Computed values

AlPtW$_{6}$ (Pm-3)
functional: GGA-PBEsol
formation energy: -0.1 eV per atom

AlCoHgO$_{4}$ (Imma)
functional: PBE+U
formation energy: -1.8 eV per atom

CsCuO (Cmcm)
functional: DFT-LDA
volume: 23 Å³ per atom
measured: volume 25.60 Å³/atom (diffraction)

ordered Sn$_{0.5}$Ge$_{0.5}$Te (R-3m)
functional: r²SCAN
remark: doubtful: the gap is so narrow that the bands may be crossed or inverted
calculated band gap: 0.1 eV

SSb$_{2}$Te$_{2}$ (R3m)
functional: RPBE+D3
electron effective mass: 0.17 electron masses

Co$_{5}$Fe$_{3}$ (Pmm2)
functional: GGA-PBEsol
remark: doubtful
magnetic moment: 0.8 μB per atom

Fe$_{2}$PSbSe$_{6}$, isolated sheet, strained +1.5% along both in-plane axes
functional: GGA-PBEsol
remark: doubtful
work function: 4.6 eV

α-Ti (P6$_{3}$/mmc), biaxially strained by -1.6% in the (0001) plane
functional: GGA-PBE
density of states within about 0.2 eV of the Fermi level: 1.081 states/eV per atom
mean Fermi velocity: 2.699 10⁵ m/s
energy relative to the unstrained cell: 5.849 meV/atom
mean in-plane stress, positive in tension: -3.386 GPa